First-principles data

Nb5W4Co (P4/mmm), -3% biaxial strain in the (100) plane by HSE06 (remark: not the ground state; doubtful) => density of electronic states g(E) within roughly 0.2 eV on either side of the Fermi level 0.538 states/eV per atom, strain energy 37.84 meV/atom, mean in-plane stress (negative in compression) -12.58 GPa
La<sub>3</sub>Y<sub>3</sub>P<sub>2</sub>As<sub>4</sub> (C2), +3% strain along [010], no Poisson relaxation by v2-sregTM => density of electronic states g(E) within roughly 0.4 eV on either side of the Fermi level 0.113 states/eV per atom
CdPbBiSb (I212121) by PET-OMat-S (machine-learned potential) => ΔE<sub>f</sub> 0.11 eV per atom
Au<sub>4</sub>Ag<sub>5</sub> (I4/mmm) by OFR2 (remark: doubtful: it includes the strain energy of another functional's geometry) => ΔE<sub>f</sub> -0.05 eV per atom
Na<sub>2</sub>AgTl<sub>3</sub>S<sub>6</sub> (C2/m), (001) plane strained biaxially by +0.75% by PBEsol => volume 21.3 Å³/atom
HfZr4Hg (P4/mmm), on the lattice of HfZr4Zn by PET-OMat-S (machine-learned potential) => isotropic shear modulus μ (Hill approximation) 39.05 GPa, VRH Young's modulus 104.6 GPa, second-order elastic constant C<sub>11</sub> 154.7 GPa, second-order elastic constant C<sub>12</sub> 62.13 GPa, second-order elastic constant C<sub>13</sub> 102.3 GPa, second-order elastic constant C<sub>33</sub> 143.5 GPa
Zr<sub>2</sub>PdMn<sub>3</sub>Al<sub>2</sub> (P3m1), (10-10) plane strained biaxially by +1.6% by HSE06 => density of electronic states g(E) within roughly 0.2 eV on either side of the Fermi level 0.261 states/eV per atom, spin polarisation near the Fermi level -6.73 %, maximum atom-resolved spin moment 4.119 Bohr magnetons
Mg<sub>3</sub>VAl<sub>9</sub>Si<sub>5</sub> (P-62m) by PBE => a 6.904 Å, c-axis lattice parameter 7.581 Å
SnZnSe<sub>2</sub> (P3m1) by PBEsol+D3 => ΔE<sub>f</sub> -0.33 eV per atom
CdTiN2 (Pna21), on the lattice of ZnTiN2 by PBEsol (remark: doubtful: two programs disagree under PBEsol) => electron effective mass 1.10 m_e
L12 VCo<sub>3</sub> by r2SCAN => a 3.477 Å, mass density 8.996 g/cm³, nearest-neighbor distance averaged over all atoms 2.459 Å, min. V–1NN distance 2.459 Å, longest V bond length in the first coordination shell 2.459 Å; vs observed: a = 3.562 Å (polycrystal, X-ray diffraction)
UCu<sub>2</sub>Si<sub>2</sub> (I4/mmm) by HISS => magnetic moment per atom 0.07 Bohr magnetons per atom; vs observed: saturation moment per atom = 0.31 μB (single crystal, 4.2 K, magnetisation)
Mn<sub>2</sub>GeBr<sub>6</sub> (P-31m) by r2SCAN+rVV10 => hole conductivity effective mass (directional harmonic mean) 1.119 m_e, isotropic shear modulus μ (Hill approximation) 10.99 GPa, VRH Young's modulus 28.14 GPa, second-order elastic constant C<sub>11</sub> 56.98 GPa, second-order elastic constant C<sub>12</sub> 18.29 GPa, second-order elastic constant C<sub>13</sub> 9.56 GPa
Pt<sub>3</sub>Te<sub>2</sub> (R32) by PBEsol => volume 20.8 Å³/atom
PtPd<sub>2</sub>Ga (Fmmm) by PET-MAD-S 1.6 (machine-learned potential) => elastic Debye temperature θ<sub>D</sub> 264.1 K
Mn2Fe3Rh2Ni3 (P4/mmm) by PET-OMat-S (machine-learned potential) => ΔE<sub>f</sub> -0.02 eV per atom